DFT results

With HSE12s, we obtain for TaTcIrAl (F-43m) (remark: doubtful) a theoretical band gap of 0.32 eV.
With DFT-PBEsol, we obtain for CsTlCdTiO4 (I-4) a theoretical band gap of 2.76 eV.
Calculations on MnAu2Zn (Fm-3m) with DFT (LDA) yield a theoretical band gap of 0.00 eV.
With PBEsol+SOC, we obtain for Nb2MnRu3 (P4/mmm) a theoretical band gap of 0.00 eV.
With r²SCAN+SOC, we obtain for BaCaPt (001) (P4/nmm) (16.1 Å film) a theoretical band gap of 0.00 eV.
Calculations on Ca4Zn2Al (10-11) (R-3m) (8.7 Å film) with DFT (LDA) yield a theoretical band gap of 0.00 eV.
Calculations on TmAl3 (Pm-3m) with DFT-PBEsol yield a theoretical band gap of 0.00 eV.
Calculations on MnPd4Ni4 (I4/mmm) with DFT-PBEsol yield a theoretical band gap of 0.00 eV.
With SOGGA11-X, we obtain for Cu2In2SiGeSe8 (C2) a theoretical band gap of 3.78 eV.
With DFT-HSE06, we obtain for Rb2K2Cd2SnSi (Amm2) a theoretical band gap of 0.46 eV.
Calculations on the (100) surface of AuAg4In (C2/m) (17.3 Å film) with r²SCAN+SOC yield a theoretical band gap of 0.00 eV.
Calculations on Rb5Au3O2 (100) (Pbam) (11.0 Å film) with HISS yield a theoretical band gap of 2.09 eV.
With HSE03+SOC, we obtain for AuAl (I4/mcm) a theoretical band gap of 0.00 eV. Experiment gives AuAl (monoclinic B31, P21/m) a band gap of 0 eV (metallic, no gap).
With PBEsol+DMFT, we obtain for MoPt (P4/mmm) a theoretical band gap of 0.00 eV.
With DFT-PBEsol, we obtain for MgCd4SeTe4 (Cm) a theoretical band gap of 0.84 eV.
With DFT-PBEsol, we obtain for Mg3Y3IrPt2 (P-62m) a theoretical band gap of 0.00 eV.
With DFT-HSE06, we obtain for Sn2Ge2SeS5 (P21) a theoretical band gap of 2.13 eV.
Calculations on a (0001) slab of MgFe6Ge4 (about 13 Å thick (on the ordered crystal's own axes), with Si for the outermost Ge) with DFT-PBEsol yield a theoretical band gap of 0.00 eV.
With DFT (LDA), we obtain for Y2ZnIn (110) (P4/mmm) (12.7 Å film) a theoretical band gap of 0.00 eV.
With r²SCAN+rVV10, we obtain for CeRuSn (C2/m) a theoretical band gap of 0.00 eV.
Calculations on the (100) surface of Fe5B2 (Cmmm) (4.3 Å film) with AM05 yield a theoretical band gap of 0.00 eV.
With r²SCAN+D3(BJ)-ATM, we obtain for Y5Ga2Ge2 (Cm) a theoretical band gap of 0.00 eV.
With DFT-HSE06, we obtain for HgZn2Te3 (010) (Cc) (6.6 Å film) a theoretical band gap of 2.11 eV.
Calculations on tetragonal rutile stannic oxide (101) (8.0 Å film) with DFT-r2SCAN yield a theoretical band gap of 1.22 eV. Measurements on bulk SnO2 (P42/mnm) find a band gap of 3.59 eV.